According to HSE06+BSE, wurtzite MgTe (space group P6_3mc, no. 186) has a refractive index at 589 nm with excitons of 2.742.
According to G0W0+BSE, BiLaPb2O6 (space group C2/m, no. 12) has a refractive index at 589 nm with excitons of 2.544.
At the HSE06+BSE level, GeHfO3 (space group Pm-3m) (at 12 GPa) shows a refractive index at 589 nm with excitons of 2.953.
As measured, unstrained Y2O3 (Ia-3) has a refractive index of 1.89 (polycrystal, at 1060 nm). According to HSE06+BSE, hexagonal Y2O3 (space group P-3m1, no. 164) (-3% uniaxial deformation along [11-20], cell otherwise fixed) has a refractive index at 589 nm with excitons of 2.164.
At the HSE06+BSE level, GaMgSiN3 (space group Cc, no. 9) (biaxial ε∥ = +1%, (001) plane) shows a refractive index at 589 nm with excitons of 2.242.
At the HSE06+BSE level, 2H delafossite AlAgO2 (shear strain of +2.25% between the [0001] and [11-20] directions) shows a refractive index at 589 nm with excitons of 2.474.
According to HSE06+BSE, cubic Ba2BiTaO6 (space group Fm-3m) has a refractive index at 589 nm with excitons of 2.389.
As measured, unstrained AlN (wurtzite, P63mc) has a refractive index of 2.25 (at 400 nm). At the HSE06+BSE level, wurtzite AlN (space group P63mc) (+4.5% shear strain between [1-100] and [11-20]) shows a refractive index at 589 nm with excitons of 2.230.
In experiments on unstrained Ge3N4 (Fd-3m), the refractive index is 2.4 (Brillouin scattering combined with laser ultrasonics). According to HSE06+BSE, phenacite-type Ge3N4 (shear strain of +3.6% between the [1-100] and [11-20] directions) has a refractive index at 589 nm with excitons of 2.210.
In the lab, Ba3GeO5 (tetragonal) shows a refractive index of 1.91 (at 589 nm, greatest principal value). At the G0W0+BSE level, Ba3GeO5 (space group P-43m) shows a refractive index at 589 nm with excitons of 1.895.
According to HSE06+BSE, SnAlO3 (space group P-31m, no. 162) has a refractive index at 589 nm with excitons of 2.120.
According to HSE06+BSE, Pb2AlNbO6 (space group Fm-3m) has a refractive index at 589 nm with excitons of 2.657.
At the HSE06+BSE level, CaB4O7 (space group Cmcm, no. 63) (biaxial ε∥ = +3.6%, (001) plane) shows a refractive index at 589 nm with excitons of 1.789.
At the HSE06+BSE level, In2Ca3O6 (space group I4/mmm, no. 139) shows a refractive index at 589 nm with excitons of 2.104.
At the HSE06+BSE level, MgSr2H6 (space group P-3m1, no. 164) shows a refractive index at 589 nm with excitons of 2.360.